We ran DFT-PBEsol on WMo5N6 (C2/m) (+3% uniaxial deformation along [001], cell otherwise fixed) and found that its average distance from each atom to its closest neighbor is 2.182 Å, its smallest first-neighbour distance of tungsten is 2.176 Å and its first-shell W bond distance (max.) is 2.179 Å.

When a 2D form of ScCl3 is calculated with DFT-PBE, the average distance from each atom to its closest neighbor is 2.507 Å, the thickness d from the bottommost to the topmost atom is 2.862 Å, the length of lattice vector a is 6.481 Å and the average of the 6 shortest interatomic distances from the Sc site is 2.507 Å.

We ran DFT-PBEsol on ordered AlAs0.5Sb0.5 (P-4m2) (-3% uniaxial deformation along [100], cell otherwise fixed) and found that its average distance from each atom to its closest neighbor is 2.503 Å, its smallest first-neighbour distance of aluminum is 2.464 Å and its first-shell Al bond distance (max.) is 2.611 Å.

When a sheet of TiSnTaSe6 is calculated with DFT (r2SCAN), the average distance from each atom to its closest neighbor is 2.552 Å, the thickness d from the bottommost to the topmost atom is 3.032 Å, the length of lattice vector a is 6.493 Å and the average of the 3 shortest interatomic distances from the Se site is 2.648 Å.

We ran DFT-PBE on BaTiO3 (Amm2) (+1% biaxial strain in the (001) plane, other dimensions held) and found that its average distance from each atom to its closest neighbor is 2.070 Å, its smallest first-neighbour distance of oxygen is 1.845 Å and its first-shell O bond distance (max.) is 2.026 Å.

We ran DFT-PBE on dolomite-type MgCdC2O6 (R-3) (shear strain of +5.4% between the [1-100] and [0001] directions) and found that its average distance from each atom to its closest neighbor is 1.475 Å, its smallest first-neighbour distance of oxygen is 1.295 Å and its first-shell O bond distance (max.) is 1.302 Å.

We ran DFT-PBEsol on LaAlO3 (Pm-3m) (fixed LaTiO3 cell) and found that its average distance from each atom to its closest neighbor is 2.118 Å and its average of the 6 shortest interatomic distances from the Al site is 1.956 Å.

When HfTiO4 (R-3m) (on the lattice of HfZrO4) is calculated with DFT-PBEsol, the average distance from each atom to its closest neighbor is 2.158 Å and the average of the 8 shortest interatomic distances from the Ti site is 2.161 Å.

We ran DFT (LDA) on Ta2Si2CGe3 (Cmm2) (fixed Pb2Si2CGe3 cell) and found that its average distance from each atom to its closest neighbor is 2.268 Å and its average Ta-site bond length (first coordination sphere) is 2.349 Å.

We ran DFT-PBE on Al3NPAs (P3m1) (+1.5% uniaxial deformation along [0001], cell otherwise fixed) and found that its average distance from each atom to its closest neighbor is 2.172 Å, its smallest first-neighbour distance of aluminum is 1.909 Å and its first-shell Al bond distance (max.) is 2.485 Å.

We ran DFT (r2SCAN) on PtHg3Se3Te (P4/mmm) (fixed PtPb3Se3Te cell) and found that its average distance from each atom to its closest neighbor is 2.951 Å and its average of the 6 shortest interatomic distances from the Hg site is 3.010 Å.

When Mg5CdO6 (C2/m) (on the lattice of Mg5ZnO6) is calculated with DFT-PBE, the average distance from each atom to its closest neighbor is 2.086 Å and the average of the 6 shortest interatomic distances from the Cd site is 2.258 Å.

We ran DFT-PBEsol on a 2D form of ordered Bi2Se0.5Te2.5 (ΔL/L_0 = +3.6% along the in-plane direction orthogonal to a shortest lattice vector, other dimensions clamped) and found that its average distance from each atom to its closest neighbor is 3.068 Å, its thickness d from the bottommost to the topmost atom is 7.347 Å, its smallest first-neighbour distance of tellurium is 3.043 Å and its first-shell Te bond distance (max.) is 3.208 Å.

When NaInSTe (Pmm2) (fixed NaBiSTe cell) is calculated with DFT-PBE, the average distance from each atom to its closest neighbor is 2.858 Å and the average In-site bond length (first coordination sphere) is 3.009 Å.

We ran DFT-PBEsol on Co4HfZrSi4 (C2/m) (+3% uniaxial deformation along [100], cell otherwise fixed) and found that its average distance from each atom to its closest neighbor is 2.355 Å, its smallest first-neighbour distance of cobalt is 2.225 Å and its first-shell Co bond distance (max.) is 2.251 Å.

When Ba2TiSnO6 (P4/mmm) (-3% biaxial strain in the (001) plane, other dimensions held) is calculated with DFT-PBE, the average distance from each atom to its closest neighbor is 2.144 Å, the smallest first-neighbour distance of oxygen is 1.933 Å and the first-shell O bond distance (max.) is 2.060 Å.

When Pb6Sn2Se3Te5 (Amm2) (+1% biaxial strain in (001), no Poisson relaxation) is calculated with DFT-PBEsol, the average distance from each atom to its closest neighbor is 3.084 Å, the smallest first-neighbour distance of selenium is 2.993 Å and the first-shell Se bond distance (max.) is 3.175 Å.

When Co2Ni3Si10 (R-3m) (+1.5% uniaxial deformation along [0001], cell otherwise fixed) is calculated with DFT-PBEsol, the average distance from each atom to its closest neighbor is 2.302 Å, the smallest first-neighbour distance of nickel is 2.312 Å and the first-shell Ni bond distance (max.) is 2.400 Å.

We ran DFT (r2SCAN) on PtPb2 (P31m) and found that its average distance from each atom to its closest neighbor is 2.818 Å, its length of lattice vector a is 6.626 Å, its length of lattice vector c is 6.180 Å and its average of the 3 shortest interatomic distances from the Pb site is 2.837 Å.

When MnAl2TiO6 (R3) (fixed MnNi2TiO6 cell) is calculated with DFT-PBEsol, the average distance from each atom to its closest neighbor is 1.882 Å and the average of the 6 shortest interatomic distances from the Al site is 1.909 Å.

When SnSi5C6 (P3m1) (-3.6% biaxial strain in (10-10), no Poisson relaxation) is calculated with DFT-PBEsol, the average distance from each atom to its closest neighbor is 1.850 Å, the smallest first-neighbour distance of tin is 2.004 Å and the first-shell Sn bond distance (max.) is 2.110 Å.

When RbLaZr2O6 (Amm2) (fixed KLaZr2O6 cell) is calculated with DFT-PBE, the average distance from each atom to its closest neighbor is 2.201 Å and the average of the 20 shortest interatomic distances from the Rb site is 3.291 Å.

We ran DFT-PBE on AlInSiGeO7 (P1) (fixed ScInSiGeO7 cell) and found that its average distance from each atom to its closest neighbor is 1.784 Å and its average of the 6 shortest interatomic distances from the Al site is 2.035 Å.

In experiments on WSe2 (P63/mmc), a = 3.282, c = 12.96 Å (2H hexagonal, quoted from earlier work). We ran r²SCAN+rVV10 on 2H-WSe2 (P6_3/mmc) and found that its average distance from each atom to its closest neighbor is 2.534 Å, its length of lattice vector a is 3.305 Å, its length of lattice vector c is 13.17 Å and its average of the 3 shortest interatomic distances from the Se site is 2.534 Å.

We ran DFT-PBEsol on PbSi2N4 (Cc) (fixed GeSi2N4 cell) and found that its average distance from each atom to its closest neighbor is 1.744 Å and its average of the 4 shortest interatomic distances from the Pb site is 2.034 Å.

We ran DFT-PBEsol on ordered TiSi0.5Ge0.5 (Pmmm) (shear strain of +1.5% between the [010] and [001] directions) and found that its average distance from each atom to its closest neighbor is 2.616 Å, its smallest first-neighbour distance of titanium is 2.616 Å and its first-shell Ti bond distance (max.) is 2.897 Å.

We ran DFT (r2SCAN) on La2AgZnSb4 (P-4m2) (-3% biaxial strain in (001), no Poisson relaxation) and found that its average distance from each atom to its closest neighbor is 2.972 Å, its smallest first-neighbour distance of lanthanum is 3.247 Å and its first-shell La bond distance (max.) is 3.627 Å.

When Cu2InGaSe4 (I-4) (+3% shear strain between [001] and [100]) is calculated with DFT-PBEsol, the average distance from each atom to its closest neighbor is 2.423 Å, the smallest first-neighbour distance of gallium is 2.446 Å and the first-shell Ga bond distance (max.) is 2.462 Å.

We ran DFT-PBEsol on SnSi2 (P3m1) (fixed GeSi2 cell) and found that its average distance from each atom to its closest neighbor is 2.345 Å and its average of the 4 shortest interatomic distances from the Sn site is 2.432 Å.

We ran DFT-PBE on NiSi2 (Fm-3m) (+2.25% shear strain between [001] and [110]) and found that its average distance from each atom to its closest neighbor is 2.344 Å, its smallest first-neighbour distance of silicon is 2.344 Å and its first-shell Si bond distance (max.) is 2.370 Å.

When CuIn (P3m1) (fixed AgIn cell) is calculated with DFT-PBEsol, the average distance from each atom to its closest neighbor is 2.671 Å and the average of the 12 shortest interatomic distances from the Cu site is 2.894 Å.

When SnWO5 (Cc) (pressure: 6 GPa) is calculated with DFT (r2SCAN) (remark: doubtful), the average distance from each atom to its closest neighbor is 1.867 Å and the first-shell Sn bond distance (max.) is 2.202 Å.